Ni3Pd3Fe2 (Pm), +0.75% biaxial strain in the (001) plane
functional: PET-OMat-S (machine-learned potential)
volume: 13.0 Å³ per atom

ReTiV2S8 (Pm)
functional: rVV10
density of states within about 0.4 eV of the Fermi level: 0.551 states/eV per atom
energy relative to the Pmm2 order with 57% unlike pairs: 5.313 meV/atom

MgLi2SiS4 (I-4)
functional: r2SCAN meta-GGA
volume: 20.2 Å³ per atom

Mo3TaS8 (Imm2)
functional: GFN1-xTB (tight binding)
remark: doubtful: it relaxed to a cell whose proportions differ from the given one's by over 8%
density of states within about 0.4 eV of the Fermi level: 0.337 states/eV per atom

C6Al2Cl10N2S4 (P-1), at 1.5 GPa
functional: r2SCAN+D3(BJ)
remark: without LO-TO splitting
top optical phonon: 1549 cm⁻¹

SrSO (Imm2)
functional: HSE06 hybrid DFT
computed smallest direct gap: 3.055 eV

IrMgF6 (R-3)
functional: SevenNet-0 (machine-learned potential)
energy of formation: -2.22 eV per atom

La3Ni4Ga2 (C2/m), +1.6% biaxial strain in the (100) plane, other dimensions held
functional: r2SCAN meta-GGA
energy relative to the unstrained cell: 5.357 meV/atom
mean in-plane stress, positive in tension: 2.911 GPa

RuCu3Al3 (R3m), -1% uniaxial strain along [11-20]
functional: HSE06 hybrid DFT
density of states within about 0.2 eV of the Fermi level: 0.362 states/eV per atom
energy relative to the unstrained cell: 0.673 meV/atom
uniaxial stress, positive in tension: -1.517 GPa

SnCa3Ge5P6 (Cm)
functional: r2SCAN meta-GGA
density of states within about 0.4 eV of the Fermi level: 0.095 states/eV per atom

AlCuRu (Imma), -0.5% uniaxial strain along [001]
functional: PET-OMat-S (machine-learned potential)
volume: 13.1 Å³ per atom

AsS (P-3m1)
functional: r2SCAN0
computed smallest direct gap: 0.978 eV

ZrSi5N8 (F-43m)
functional: SevenNet-0+D3(BJ) (machine-learned potential)
lowest optical phonon at the zone centre (negative if imaginary): 204.1 cm⁻¹

Ga2InSe4 (P-42m), -1.2% biaxial strain in the (100) plane
functional: r2SCAN meta-GGA
density of states within about 0.2 eV of the Fermi level: 0.324 states/eV per atom

AgRbSiCl6 (P312), at 4 GPa
functional: DD-r2SCANH
onset of strong absorption (10 per μm): 8.144 eV
reflectance at 589 nm: 6.566 %
refractive index at 589 nm: 1.689
extinction coefficient at 589 nm: 0.000
refractive index at 193 nm: 1.862
extinction coefficient at 193 nm: 0.014

Sc2N3 (P-3m1)
functional: r2SCAN meta-GGA
remark: without LO-TO splitting
top optical phonon: 492 cm⁻¹

MoS3 (Imma)
functional: DFT-LDA
volume: 18.2 Å³ per atom

Pd5Ir (C2/m)
functional: r2SCAN-L
density of states within about 0.2 eV of the Fermi level: 1.687 states/eV per atom

Ca8Ir (Fm-3m)
functional: HSE06 hybrid DFT
computed band gap: 0.00 eV

Cd2Mn2SeTe3 (P3m1), on the lattice of Cd2Zn2SeTe3
functional: DFT-LDA
remark: doubtful: the gap is so narrow that the bands may be crossed or inverted
computed band gap: 0.04 eV

ordered Hf0.5Ti0.5Fe2 (P-3m1)
functional: MACE-MPA-0 (machine-learned potential)
elastic constant C44: 53.86 GPa
Poisson's ratio (Hill average): 0.322
longitudinal speed of sound in a polycrystal: 5.106 km/s
transverse speed of sound in a polycrystal: 2.615 km/s
elastic Debye temperature: 365.4 K

1T-SiTe2 (P-3m1)
functional: HISS
density of states within about 0.2 eV of the Fermi level: 0.285 states/eV per atom
mean Fermi velocity: 5.292 10⁵ m/s

Cu4Mg4EuCa (P-1)
functional: PET-OMat-S (machine-learned potential)
volume: 21.7 Å³ per atom

Ru2W3 (R-3m)
functional: DFT (PBEsol)
energy of formation: 0.25 eV per atom

In2CuNaSe4 (I-42m), on the lattice of AgCuIn2Se4
functional: HSEsol
computed smallest direct gap: 1.045 eV

CH6BF4N3 (R3m), at 6 GPa
functional: HSE06+D3
computed band gap: 7.30 eV
experiment: CH6BF4N3 (R3m) at ambient pressure: optical gap 6.42 eV (UV transmission cut-off edge)

Ti6SnBi2 (P-62m)
functional: AM05
remark: doubtful: the average over energy may be far from the value at the Fermi level itself, and can even change the other way
density of states within about 0.2 eV of the Fermi level: 0.781 states/eV per atom

PtHf3 (Pm-3n)
functional: DFT (PBEsol)
bulk modulus: 159 GPa

Co5Ir2Ni3 (P3m1)
functional: DFT (PBEsol)
volume: 11.4 Å³ per atom

Y4AlSb5 (I4/m), on the lattice of Y4ScSb5
functional: r2SCAN meta-GGA
density of states within about 0.2 eV of the Fermi level: 0.271 states/eV per atom

MnScO3 (P21/c)
functional: r2SCAN meta-GGA
remark: not the ground state
energy of formation: -2.97 eV per atom

AlCuSTe (I212121)
functional: PET-OMat-S (machine-learned potential)
bulk modulus: 60 GPa